A neutral H interstitial in CsUTiTe5 in Pmma (32-atom cell, from the pure elements) was studied in MACE-MPA-0 (machine-learned potential), where its ΔEf equals 0.68 eV. The (100) surface of UAsTe in P4/nmm (6.1 Å film) was studied in GGA-PBEsol, where its γ_surf equals 1.12 J m-2. Within LDA, Sr_La (site 1 of 2) in C-type La₂O₃ (1/16 substitution) (remark: doubtful: it includes the strain energy of another functional's geometry) is found to have an energy of substitution of 3.71 eV. Within PET-OMat-S (machine-learned potential), V_Al⁰ (site 1 of 6) in Al₃AsPSb in P1 (48-atom supercell, elemental reference states) is found to have a ΔEf of 3.48 eV. Al_Ga⁰ in Al₆CoGa₂ in P31m (54-site supercell) was studied in r²SCAN, where its mean radial displacement of the defect's first coordination shell (positive outward) equals 0.015 Å and its maximum displacement of a host atom from its unrelaxed position equals 0.067 Å. Seᵢ⁰ in As₃SeTe₄Y₈ in R-3m (32-atom supercell, elemental reference states) was studied in GGA-PBEsol, where its ΔEf equals 1.64 eV. Within GGA-PBEsol, the Al₂CoTa(110) surface in P4/mmm (10.0 Å slab) (remark: doubtful) is found to have a net magnetization of 0.09 Bohr magnetons per atom. N_O (3-fold site) in β-CoO₄S (1/32 substitution) was studied in r²SCAN (remark: not the ground state), where its lattice parameter a equals 8.611 Å, its b equals 6.640 Å, its unit-cell parameter c equals 4.751 Å, its mean dopant–nearest-neighbour distance equals 1.573 Å and its per-atom volume change ΔV/V0 equals -0.246 %. Within HSE, a 2D form of SbScSeTe₂ is found to have a calculated width of the largest electronic gap close to EF of 1.685 eV and a calculated electronic gap between occupied and empty levels of 1.685 eV. the NiO₃Tl(100) surface in Pnma (8.0 Å slab) was studied in GGA-PBEsol, where its calculated VBM–CBM gap equals 0.00 eV. Within AM05, the scheelite O₄RbRe(001) surface (9.7 Å slab) is found to have an E_vac − E_VBM of 7.33 eV. the Cl₄Cs₂F₂Mn(100) surface in I4/mmm (3.4 Å slab) was studied in r²SCAN, where its E_vac − E_VBM equals 6.65 eV. Within HSE03, the (110) surface of Ni4AgAl5 in P4/mmm (8.1 Å film) is found to have an electron work function of 4.70 eV. Within r²SCAN, the (100) surface of La2Y2Ge2O in I4/mmm (9.1 Å film) is found to have an electron work function of 3.01 eV. the AuBr₃K(100) surface in C2/m (5.4 Å slab) was studied in GGA-PBEsol, where its γ_surf equals 0.14 J m-2. Within r²SCAN, Oᵢ⁰ in Ag₂CuFeO₄ in P2/m (32-atom supercell, elemental reference states) (remark: doubtful) is found to have a ΔEf of 1.98 eV. Within HISS+SOC, the CsCuSe(100) surface in Cmcm (10.9 Å slab) is found to have a calculated lowest direct bandgap of 2.146 eV. Within MACE-MPA-0 (machine-learned potential), the C₃Hf₄(10-11) surface in R-3m (8.5 Å slab) is found to have a γ_surf of 2.93 J m-2. The (100) surface of AgCuS in Pnma (4.0 Å film) was studied in GGA-PBEsol, where its calculated lowest direct bandgap equals 0.232 eV. In the lab, bulk AgCuS (room-temperature orthorhombic (beta), Cmc21) shows a band gap of 0.9 eV (optical diffuse reflectance). NbRu₅Ti₄ in P4/mmm was studied in HSE (remark: doubtful: it includes the strain energy of another functional's geometry), where its ΔHf equals -0.88 eV per atom. CoNi₂ in C2/c was studied in MEAM (force field), where its incompressibility equals 199 GPa. Within HSE, the CdHg₂SeTe₂(100) surface in Imm2 (6.8 Å slab) is found to have a calculated VBM–CBM gap of 1.39 eV. Within MACE-MPA-0 (machine-learned potential), AlC₃Ta₂Ti₂ in P3m1 is found to have a ΔHf of -0.75 eV per atom. Within HISS, V_In⁰ in CuIn₂MnS₄ in I-42m (32-site supercell) is found to have a total spin moment ms of the cell of 19.72 μ_B and a highest spin moment of any atom of 4.467 μ_B.